Calculated properties

[DFT-r2SCAN] FeNi7 (P4/mmm): net magnetic moment μ = 0.99 μB per atom
[DFT-HSE06] AlSbO3 (R3m): theoretical VBM–CBM gap = 4.26 eV
[DFT-r2SCAN] Ba2SiTe4 (P2_1/m), (011) surface plane: r2SCAN molecular adsorption energy of H2 = -0.08 eV
[optB86b-vdW] Zr2GeAsTe2 (P-4m2): theoretical VBM–CBM gap = 0.00 eV
[DFT-HSE06] ZrMo2O8 (C2/m): theoretical Eg (direct) = 4.43 eV, theoretical band gap in the presence of spin-orbit coupling = 4.28 eV
[DFT-HSE06] K2Sn2Se5 (C2/c): theoretical Eg (direct) = 1.84 eV, theoretical band gap in the presence of spin-orbit coupling = 1.63 eV
[DFT-r2SCAN] KAsSe2 (Cc): cell volume per atom = 32.0 A^3/atom [measured: KAsSe2 (P1): volume 30.79 Å³/atom (diffraction)]
[DFT-r2SCAN] Sr2AlO3Br (P2_1/c): rigidity modulus = 17 GPa, Young's modulus (Y) = 47 GPa
[DFT-r2SCAN] Nb3Al2 (P4/mbm), (201) surface: surface energy per unit area = 2.46 J m⁻²
[r²SCAN+U] GaCrSbO6 (P4_2nm): incompressibility = 230 GPa
[DFT-r2SCAN] Al8Sn (I4/mmm): incompressibility = 82 GPa
[r²SCAN+rVV10] Mg3N2 (Pmma): incompressibility = 119 GPa
[r²SCAN+rVV10] BaSrCeBiO6 (P-1), (001) surface plane (remark: may be polar): surface energy per unit area = 0.90 J m⁻²
[DFT-r2SCAN] AuSb2 (C2/c): rigidity modulus = 18 GPa, Young's modulus (Y) = 48 GPa
[DFT-r2SCAN] Nb5Si3B (P63/mcm): theoretical VBM–CBM gap = 0.00 eV
[DFT-r2SCAN] Nd6InSi2 (Immm), neutral In vacancy (remark: 4f moments left out): net moment change per monovacancy (ΔM_vac) = -1.85 μB